DFT results

formula, symmetry, case, expt., method, remark, result
BiGaS3, "R3c, #161", -, -, DFT-PBEsol, doubtful: the cell is unstable against strain in DFT, elastic modulus C11 97.43 GPa; elastic modulus C12 74.43 GPa; elastic modulus C13 31.42 GPa; elastic modulus C33 67.20 GPa; elastic modulus C44 5.24 GPa
Pb3Ge2Te5, R-3m, -1% biaxial strain in the (10-10) plane, -, PET-OMat-S (machine-learned potential), -, "E_strain 1.374 meV atom⁻¹; average in-plane normal stress (+ tensile, − compressive) -0.706 GPa"
AgInGe2O6, R-3, -, -, SCAN, doubtful: it includes the strain energy of another functional's geometry, heat of formation -1.5 eV/atom
LuYO3, "P3m1, #156", +2% biaxial (0001) strain at constant perpendicular cell length, -, DFT-HSE06, -, calculated energy gap 5.8 eV
HfTiGe2O8, Pm, "+2.4% uniaxial strain along [010], other dimensions held", -, DFT-PBEsol, doubtful, average electron effective mass 4.48 m_0
europium digermanide, "P6/mmm, #191", -, -, DFT-PBEsol, -, net magnetic moment μ 2.3 μ_B/atom
SnSi5C4Ge2, "Cm, #8", +2.25% (010) biaxial strain, -, DFT-PBEsol, -, "DOS near EF (about ±0.4 eV) 0.157 states/eV per atom; E_strain 12.47 meV atom⁻¹; average in-plane normal stress (+ tensile, − compressive) 6.397 GPa"
Nb3AlC2, P63/mmc, -1% uniaxial strain along [0001], -, MACE-MPA-0 (machine-learned potential), -, "E_strain 1.189 meV atom⁻¹; uniaxial stress (+ tensile, − compressive) -2.754 GPa"
tetragonal lead(II) titanate, "P4mm, #99", -, -, GW (G0W0 from PBE), -, calculated minimum vertical band gap 3.899 eV
h-boron nitride, "P63/mmc, #194", "uniaxial strain ∥ [1-100]: +2%, transverse dimensions constant", -, rev-vdW-DF2, -, minimum optical phonon frequency ω_min at the Γ point (imaginary modes negative) 35.74 1/cm
NiClI, -, 2D form, -, DFT-r2SCAN, doubtful, valence band maximum below the vacuum level 5.2 eV
ordered TiGe0.5Si0.5, "P4/mmm, #123", pressure: 8 GPa, -, DFT-PBE, -, DOS near EF (about ±0.2 eV) 0.554 states/eV per atom; mean Fermi speed 4.436 10⁵ m/s
platinum, -, -, "C44 = 76.5 GPa (single crystal, 300 K)", DFT-PBEsol, -, elastic modulus C44 78.54 GPa
Pb4AlGa3Si4H4, "P3m1, #156", -, -, DFT-PBEsol, -, minimum optical phonon frequency ω_min at the Γ point (imaginary modes negative) -33.02 1/cm
Ba2FeNbO6, P4/mmm, "+3% biaxial strain in the (001) plane, other dimensions held", -, DFT-PBE, not the ground state, "DOS near EF (about ±0.2 eV) 0.201 states/eV per atom; spin polarization near the Fermi level -55.60 %; maximum site-projected spin moment 3.740 Bohr magnetons; E_strain 24.89 meV atom⁻¹; average in-plane normal stress (+ tensile, − compressive) 8.854 GPa"
tetragonal rutile vanadium(IV) oxide, -, "uniaxial strain ∥ [100]: +3%, transverse dimensions constant", -, DFT (LDA), -, net magnetic moment μ 0.3 μ_B/atom
ordered AlSe0.75S0.25, "P3m1, #156", +1.5% (0001) biaxial strain, -, PBE+D3(BJ), -, "reciprocal of the direction-averaged inverse hole effective mass 0.446 m_0; E_strain 3.721 meV atom⁻¹; average in-plane normal stress (+ tensile, − compressive) 1.681 GPa"
In2Al2PAs3, "R3m, #160", -0.8% (11-20) biaxial strain, -, DFT-PBEsol, -, average volume per atom 20 Å³/atom
Ti2NbN3, "P-3m1, #164", -1.2% (0001) biaxial strain, -, SevenNet-0 (machine-learned potential), -, "E_strain 2.762 meV atom⁻¹; average in-plane normal stress (+ tensile, − compressive) -3.728 GPa"
Ag3VO4, C2/c, +3% biaxial strain in the (001) plane, -, DFT-r2SCAN, doubtful, average electron effective mass 1.90 m_0
NbMoS3Se, -, "2D form, +0.5% in-plane biaxial strain", -, AM05, -, calculated energy gap 0.0 eV
RuNiGe2, "P21, #4", +1% (010) biaxial strain, -, DFT-r2SCAN, -, calculated energy gap 0.0 eV
Sr3Ni2O5, Immm, -1.2% biaxial strain in the (100) plane, -, vdW-DF2, -, "maximum site-projected spin moment 0.370 Bohr magnetons; E_strain 3.093 meV atom⁻¹; average in-plane normal stress (+ tensile, − compressive) -3.193 GPa"
Ti2WNiSi4, "Pm, #6", -, -, PET-OMat-S (machine-learned potential), -, average volume per atom 14 Å³/atom
MnRuCo2Pb2, "P-3m1, #164", "ε_[1-100] = +0.75%, uniaxial", -, DFT-PBE, -, net magnetic moment μ 0.9 μ_B/atom
GaSe, -, "sheet, -0.8% biaxial strain in its plane", -, PBE0@PBE, -, electron affinity 2.9 eV
o-hafnium(IV) oxide, "Pca21, #29", -1.2% (001) biaxial strain, unstrained HfO2 (P21/c): volume = 11.53 Å³/atom (diffraction), RPBE, -, average volume per atom 11 Å³/atom
ordered In0.25Ga0.75P, "R3m, #160", -, -, GFN1-xTB (tight binding), -, average volume per atom 23 Å³/atom
PtInTl, "F-43m, #216", -, -, PET-OMAD-S (machine-learned potential), -, minimum optical phonon frequency ω_min at the Γ point (imaginary modes negative) 108.0 1/cm
Cd3SnSe2Te2, "Pmmm, #47", -, -, DFT-PBEsol, -, heat of formation -0.4 eV/atom
zinc-blende beryllium selenide, "F-43m, #216", -, -, SCAN, -, average volume per atom 17 Å³/atom
ZrSi3O8, "C2, #5", -, -, optB88-vdW, doubtful, average electron effective mass 0.81 m_0